Formula	Symmetry	Theory	Calculated band gap [eV]	measured
ordered W<sub>0.5</sub>Mo<sub>0.5</sub>SSe	P-6m2, hexagonal	HSE06@PBE	1.27	W0.5Mo0.5SSe (alloy, P63/mmc): optical gap = 1.74 eV (nanostructure, UV-Vis absorbance)
Li<sub>4</sub>GeS<sub>3</sub>O	Cmc2<sub>1</sub>, orthorhombic	RPBE	1.88	-